Computed values

[revPBE] BaBiO₂Cl (space group Cmcm): theoretical band gap = 3.19 eV; vs lab value: band gap = 3.71 eV (powder, UV-vis diffuse reflectance)
[HSE06@PBE] InS (space group R3m), sheet, 1 layer: theoretical band gap = 2.64 eV; vs lab value: bulk InS (orthorhombic, Pnnm): band gap = 1.9 eV
[PBE] Co₅Ni₃Ge₅Si₃ (space group Pm): theoretical band gap = 0.00 eV
[HSEsol] HfTiO₄ (space group Pc): theoretical band gap = 4.43 eV; vs lab value: HfTiO4 (orthorhombic, Pbcn): optical gap = 3.42 eV (nanostructure, nanocrystalline sputtered film, allowed indirect transition, optical transmission)
[r2SCAN+rVV10] TaNb₂C₃ (101̄0) (space group P3̄m1), 5.4 Å thick layer: theoretical band gap = 0.00 eV
[HSEsol] YScGa₂O₆ (space group R3): theoretical band gap = 5.21 eV
[r²SCAN] pyrite-type PtP₂ (001) (space group Pa3̄), 5.7 Å thick layer: theoretical band gap = 0.62 eV
[HSE06@PBE] beta-Ge₃N₄ (0001), 4.7 Å thick layer: theoretical band gap = 1.34 eV
[LDA] AuGe₂ (311) (space group Fm3̄m), 5.6 Å thick layer: theoretical band gap = 0.00 eV
[r2SCAN+D3(BJ)] CsKGeF₆ (space group P3m1): theoretical band gap = 6.92 eV
[PBE] Zr3C2 (space group R-3c), (0001) surface, 10.7 Å film: theoretical band gap = 0.00 eV
[HSE06@PBE] W₃S₄Se₂ (space group Cm), two-dimensional structure, layer count 1: theoretical band gap = 2.40 eV
[HSE06] rhombohedral CrBr₃, two-dimensional structure, 2 layers thick (remark: doubtful: the step to a band edge, which was taken from another method's bands, may not hold here): theoretical band gap = 2.94 eV; vs lab value: bulk CrBr3 (R-3): optical gap = 1.68 eV (4.2 K, optical absorption)
[PBEsol+D3(BJ)] Au₂Ag (0001) (space group P3̄m1), 7.0 Å thick layer: theoretical band gap = 0.00 eV
[HSE06@PBE] MgSn₂O₃ (010) (space group P2₁/m), 6.0 Å thick layer: theoretical band gap = 2.40 eV
[r2SCAN+rVV10] In₂SeS (space group Pm), two-dimensional structure, layer count 1: theoretical band gap = 2.15 eV